- In2Al3P3As2 (space group R3m), +0.8% biaxial strain in the (0001) plane: PET-OMAD-S (machine-learned potential) average volume per atom 23.6 A^3/atom
- Al1 Ga5 P6 (space group P3m1): DFT (PBEsol) average volume per atom 20.1 A^3/atom
- Al5 Au1 W2 (space group P4/mmm), +0.5% equibiaxial strain in (001): DFT (PBE) average volume per atom 15.8 A^3/atom
- ε-indium(II) selenide, +3% equibiaxial strain in (0001): PBE+D3(BJ) average volume per atom 30.0 A^3/atom
- rutile-type silicon(IV) oxide: PBE+D3(BJ) average volume per atom 7.9 A^3/atom [experiment: volume 7.77 Å³/atom (300 K, diffraction)]
- Cl1 N1 Nb1 (space group Pmn2_1): r2SCAN meta-GGA average volume per atom 20.3 A^3/atom
- Ta3N5 (space group Cmcm), -3% biaxial strain in the (001) plane: PET-MAD-S 1.6+D3(BJ) (machine-learned potential) average volume per atom 12.2 A^3/atom [experiment: unstrained Ta3N5 (Cmcm): volume 12.73 Å³/atom (diffraction)]
- Na (elemental sodium) (space group I4/mmm): r2SCAN meta-GGA average volume per atom 37.7 A^3/atom [experiment: Na (Im-3m): volume 37.98 Å³/atom (78 K, diffraction)]
- Rb3Co2Nb3O12 (space group P-62m): PBE+U average volume per atom 16.0 A^3/atom
- ZnV2O6 (zinc metavanadate) (space group C2), at 5 GPa: PET-MAD-S 1.6+D3(BJ) (machine-learned potential) average volume per atom 10.3 A^3/atom [experiment: ZnV2O6 (C2) at ambient pressure: volume 11.07 Å³/atom (diffraction)]
- elpasolite Rb2NaScF6: DFT (PBEsol) average volume per atom 15.8 A^3/atom
- α-Ti (space group P63/mmc), at 16 GPa: GFN1-xTB (tight binding) average volume per atom 16.7 A^3/atom [experiment: Ti (P63/mmc) at ambient pressure: volume 17.66 Å³/atom (diffraction)]
- 1T-palladium ditelluride: rev-vdW-DF2 average volume per atom 24.7 A^3/atom [experiment: volume 23.90 Å³/atom (113 K, diffraction)]
- As1 C2 Cl1 Co4 (space group P-6m2), at 2 GPa: DFT (PBEsol) average volume per atom 10.5 A^3/atom
- Mo2 Ta1 W1 (space group P2/m), -1% equibiaxial strain in (001): PET-OMAD-S (machine-learned potential) average volume per atom 15.8 A^3/atom
- EuGe2-type calcium disilicide: vdW-DF average volume per atom 22.5 A^3/atom [experiment: volume 22.25 Å³/atom (diffraction)]
- Mn2P (dimanganese phosphide) (space group P-62m): DFT (PBE) average volume per atom 11.6 A^3/atom [experiment: volume 12.26 Å³/atom (diffraction)]
- Au1 Na1 Te4 (space group P2/c), at 4 GPa: r2SCAN meta-GGA average volume per atom 28.7 A^3/atom
- Ag2 Mn9 O19 (space group C2/m): PBE+U average volume per atom 11.6 A^3/atom
- Mo3 S8 Ta1 (space group Imm2), -1% axial strain in the [001] direction: PBE+D3(BJ) average volume per atom 17.5 A^3/atom
- pyrite-type osmium(IV) sulfide: r2SCAN meta-GGA average volume per atom 15.0 A^3/atom [experiment: volume 14.79 Å³/atom (diffraction)]
- rock-salt hafnium(III) nitride (space group Fm-3m): DFT (PBEsol) (remark: doubtful) average volume per atom 11.3 A^3/atom [experiment: volume 11.53 Å³/atom (diffraction)]
- Cr1 Mo1 Se6 (space group Pm), at 4.5 GPa: rVV10 average volume per atom 24.4 A^3/atom
- Y2TaNbO8 (space group C2), +0.75% biaxial strain in the (010) plane: MACE-MPA-0 (machine-learned potential) average volume per atom 12.9 A^3/atom